When AlSiS (R-3m) is calculated with TASK, the computed band gap is 1.56 eV.
We ran HSE06 on sodium lutetium fluoride (NaLuF$_4$) (#147) and found that its computed band gap is 9.27 eV.
When GaAlAs$_2$ (#156) is calculated with HSE06, the computed band gap is 1.61 eV.
We ran HSE06 on Na$_2$Mg$_3$F$_8$ (#12) and found that its computed band gap is 9.09 eV.
We ran r2SCANh on aluminum perrhenate (AlRe$_3$O$_{12}$) (#160) and found that its computed band gap is 5.04 eV.
When Se$_2$S (#14) is calculated with HSE06, the computed band gap is 2.38 eV.
We ran r²SCAN on Fe$_2$Ge (#189) and found that its computed band gap is 0.00 eV.
When Y$_5$Pt$_4$AuSnSb$_4$ (#82) is calculated with r²SCAN, the computed band gap is 0.48 eV.
We ran HSE06 on calcium titanate (CaTiO$_3$) (#167) and found that its computed band gap is 3.92 eV. As measured, CaTiO3 (perovskite) has a band gap of 3.5 eV (approximate value).
We ran r²SCAN on Nb$_6$AuIn (#200) and found that its computed band gap is 0.00 eV.
When cadmium titanate (CdTiO$_3$) (#33) is calculated with HSEsol, the computed band gap is 3.94 eV. In the lab, CdTiO3 (Pnma) shows a band gap of 2.8 eV (powder, diffuse reflectance).
When NaCl-type americium monoxide is calculated with HSE06, the computed band gap is 0.00 eV.
When strontium metatantalate (SrTa$_2$O$_6$) (#38) is calculated with HSE06, the computed band gap is 4.01 eV. Measurements on SrTa2O6 (orthorhombic, Pnma) find a band gap of 4.4 eV.
We ran HSE06 on Rb$_5$Li$_8$Mg$_6$H$_8$F$_{17}$ (#38) and found that its computed band gap is 3.79 eV.
We ran HSE06 on zinc cobaltite (ZnCo$_2$O$_4$) (#227) and found that its computed band gap is 4.01 eV. In experiments on ZnCo2O4 (Fd-3m), the band gap is 1.3 eV (film, x-ray photoemission and absorption with optical spectroscopy).
When CsGaTe$_2$ (#15) is calculated with r2SCAN+rVV10, the computed band gap is 1.63 eV.
We ran HSE06 on 3R-YCuO$_2$ and found that its computed band gap is 3.92 eV. When YCuO2 (phase not stated) is measured, the optical gap is 3.5 eV.
We ran HSE06+D3 on AlSiS$_3$ (#148) and found that its computed band gap is 3.35 eV.
We ran HSE06 on thorium oxytelluride (ThOTe) (#129) and found that its computed band gap is 0.89 eV. In experiments on ThOTe (P4/nmm), the optical gap is 1.45 eV (at an unstated temperature, by optical absorption, on a single crystal).
When Sc$_3$MoN$_4$ (#221) is calculated with r²SCAN, the computed band gap is 0.12 eV.
We ran HSE06 on Sc$_2$Ti$_3$O$_9$ (#63) and found that its computed band gap is 4.54 eV.
We ran vdW-DF-cx on Na$_3$CaLaN (#156) and found that its computed band gap is 0.00 eV.
We ran r²SCAN on Co$_3$Ge (#225) and found that its computed band gap is 0.00 eV.
We ran r2SCAN+rVV10 on MgAuSb (F-43m) and found that its computed band gap is 0.00 eV.